Computed values

At the rev-vdW-DF2 level, GeAsSe (#52) (remark: doubtful) shows a mh* (harmonic average over directions) of 0.786 mₑ.
According to r2SCAN, SrCaPt4Sb4 (P4mm) (+3% biaxial strain in the (001) plane) has a half-trace of the in-plane stress tensor (compression negative) of 2.357 GPa.
According to r2SCAN, In₃BAs₄ (#44) has a density of states within about 0.2 eV of the Fermi energy of 0.089 states/eV per atom.
At the r2SCAN level, Ta₆Al₇ (#166) (-1% uniaxial strain along [11-20]) shows a cell volume per atom of 16.0 Å^3/atom.
At the PBEsol level, VFeIrNi (Pmmm) (-0.5% biaxial strain in the (001) plane) (remark: doubtful) shows a cell volume per atom of 11.9 Å^3/atom.
At the PBEsol level, Sr₂Ca₂AsBiO (#107) shows a strong-absorption onset (α = 10 μm⁻¹) of 1.907 eV, a reflectance (589 nm) of 36.71 %, an index of refraction at 589 nm of 3.845, an extinction coefficient κ (λ = 589 nm) of 0.908, an index of refraction at 193 nm of 1.188 and an extinction coefficient κ (λ = 193 nm) of 1.751.
According to LDA, Nb2Co3Al (P4/mmm) has a density of states within about 0.2 eV of the Fermi energy of 0.895 states/eV per atom.
According to r2SCAN, Ca₅O₄Se (#12) has a formation energy from the elements of -2.91 eV/atom.
According to PET-OMat-S (machine-learned potential), Ti₆SnBi₂ (#189) has a formation energy from the elements of -0.13 eV/atom.
At the r²SCAN+SOC level, RaMgSbH (#156) shows a CBM effective mass of 0.29 mₑ.
According to r2SCAN, wurtzite aluminium nitride (+1.12% shear strain between [11-20] and [1-100]) has a mh* (harmonic average over directions) of 0.702 mₑ, a strain energy of 0.551 meV per atom and a shear component of the stress tensor of 1.513 GPa.
According to PET-OMat-S (machine-learned potential), Sc₅Ag₄Tl (#123) has a formation energy from the elements of -0.28 eV/atom.
At the PBEsol+D3(BJ) level, Cs2K4I5Br (Amm2) shows a mh* (harmonic average over directions) of 1.194 mₑ.
At the MACE-MPA-0 (machine-learned potential) level, Mn₄Fe₂GeSi (#115) (-3.6% biaxial strain in the (001) plane, other dimensions held) shows a strain energy of 34.34 meV per atom and a half-trace of the in-plane stress tensor (compression negative) of -15.41 GPa.
At the SevenNet-0 (machine-learned potential) level, Ag₆InSb (#139) shows a formation energy from the elements of 0.03 eV/atom.
In experiments on Ag3PS4 (Pmn21), the band gap is 2.43 eV (powder, diffuse reflectance). At the HSE06 level, Ag3PS4 (I-42m) shows a calculated band gap of 2.21 eV.
Experimentally, unstrained Co0.75Mn0.25 (alloy, Fm-3m) has an ordered moment of 0.6 μB (for Co, average moment). At the r2SCAN level, MnCo₃ (#194) (on the lattice of WCo3) shows a density of states within about 0.2 eV of the Fermi energy of 1.012 states/eV per atom, a degree of spin polarisation around EF of -70.83 % and a highest spin magnetic moment among all atomic sites of 3.449 μB.
According to PBEsol, Cu₂CdSnSeTe₃ (#8) (-3% uniaxial strain along [100], other dimensions held) has a density of states within about 0.2 eV of the Fermi energy of 0.050 states/eV per atom, a strain energy of 7.071 meV per atom and a uniaxial stress (tension positive) of -2.660 GPa.
According to r2SCAN, Ga₄NAs₂Sb (#160) (on the lattice of In4NAs2Sb) has an avg. NN distance rNN of 2.433 Å and a mean first-shell distance at the Ga site of 2.588 Å.
According to SevenNet-l3i5 (machine-learned potential), tantalum(IV) selenide (#14) has a formation energy from the elements of -0.60 eV/atom.
According to r2SCAN, YCo₂NiGa₄ (#166) (-1% uniaxial strain along [0001]) has a unit-cell edge length a of 4.025 Å, a unit cell dimension c of 25.25 Å, a mass density of 7.654 g/cm^3, an avg. NN distance rNN of 2.484 Å, a min. Y–1NN distance of 2.930 Å and a maximum distance from Y to its first-shell neighbors of 2.930 Å.
At the AM05 level, Ca₂NiN₂ (#139) shows a highest spin magnetic moment among all atomic sites of 0.935 μB.
According to r2SCAN, TaFeIrNi (Pmmm) has a total magnetic moment per atom of 0.47 μB per atom.
At the WC level, Ag₃Pd₃Sn₂ (#160) (+4.5% shear strain between [0001] and [1-100]) shows a density of states within about 0.2 eV of the Fermi energy of 0.328 states/eV per atom, a strain energy of 3.067 meV per atom and a shear component of the stress tensor of 1.275 GPa.
According to PBEsol, Pd₆AuIn₂ (#12) has a density of states within about 0.2 eV of the Fermi energy of 0.427 states/eV per atom.
At the r2SCAN level, Y₄AsSb₂Se (#10) shows a density of states within about 0.2 eV of the Fermi energy of 0.235 states/eV per atom, a modulus of rigidity (Hill average) of 47.15 GPa, a VRH-averaged elastic modulus E of 116.1 GPa, a νH of 0.231, a longitudinal wave velocity of the polycrystalline aggregate of 4.831 km/s and a vt (polycrystal) of 2.856 km/s.
According to PET-OMat-S (machine-learned potential), FeGe2SeTe2 (Immm) (remark: not the ground state; without LO-TO splitting) has a highest phonon wavenumber at q = 0 (without LO–TO splitting) of 160 1/cm.
According to r2SCAN, Sc₃Sb₂Te (#164) (on the lattice of Y3Sb2Te) has an avg. NN distance rNN of 3.052 Å and an avg. NN distance at the Sc site (6 neighbors) of 3.103 Å.
At the PBEsol level, Cu2ZrTe3 (Imm2) (remark: without LO-TO splitting) shows a highest phonon wavenumber at q = 0 (without LO–TO splitting) of 226 1/cm.
According to r2SCAN, Rb3TaTe4 (I-43m) has a calculated smallest direct gap of 1.647 eV.
According to HSE12, Ti₄Mo₃ (#8) has a calculated band gap of 0.00 eV.
According to PBEsol, ScZrTaO₆ (#163) (on the lattice of ScTiTaO6) has an elastic stiffness c13 of 166.2 GPa, an elastic stiffness c33 of 248.1 GPa, an elastic stiffness c44 of 110.9 GPa, a νH of 0.325, a longitudinal wave velocity of the polycrystalline aggregate of 7.288 km/s and a vt (polycrystal) of 3.709 km/s.